First-principles data

## GaIn5TeSe5, nanosheet
SCAN results
remark: doubtful
ionization potential (IP): 5.8 eV

## HfO2 (No. 137), (100)-oriented surface, 7.1 Å film
DFT (PBE) results
ionization potential (IP): 5.7 eV

## Bi4SeS5 (No. 6), nanosheet, 2 layers
r²SCAN+D4 results
remark: doubtful
ionization potential (IP): 6.1 eV

## B1 KCl, (110)-oriented surface, 13.3 Å film
rSCAN results
ionization potential (IP): 6.1 eV
observed: KCl (Fm-3m): ionisation energy 8.6 eV (slow-electron absorption)